Sc2TiSiO7 in Cm, (010) surface, 13.0 Å film by PBEsol -> theoretical band gap 3.84 eV
Lu2CdS4 in No. 227 by LDA -> lattice constant a 10.87 Å [observed: a = 11.045 Å (spinel)]
MgPtHgSi in P63mc, Ag substituting for Hg, 1 in 8 by r²SCAN (remark: doubtful: it includes the strain energy of another functional's geometry) -> substitution energy -0.87 eV
Hf2Ti3CN4 in No. 160, neutral N antisite on the C site (N_{C}), 40-atom cell by PBEsol -> mean outward shift of the defect site's first shell of neighbours 0.008 Å, largest shift of a host atom 0.020 Å
Ba2ZrTiO6 in Amm2 by PBEsol -> theoretical widest gap near the Fermi level 2.704 eV, theoretical gap between filled and empty levels 2.704 eV [observed: Ba2ZrTiO6 (alloy, Pm-3m): band gap = 3.3 eV (diffuse reflectance)]
Co4HfZrSi4 in No. 12 by r²SCAN -> density of states within about 0.2 eV of the Fermi level 0.429 states/eV per atom
PI3 in No. 148 by PBE+D3(BJ) -> hole mass (harmonic mean over directions) 1.407 m_e, shear modulus (Hill average) 8.70 GPa, Young's modulus (Hill average) 19.12 GPa, elastic constant C11 27.17 GPa, elastic constant C12 3.49 GPa, elastic constant C13 0.85 GPa
Ca3SiO in No. 74 by PBEsol+D3(BJ) -> theoretical band gap 0.00 eV [observed: band gap = 0.87 eV (powder, diffuse reflectance)]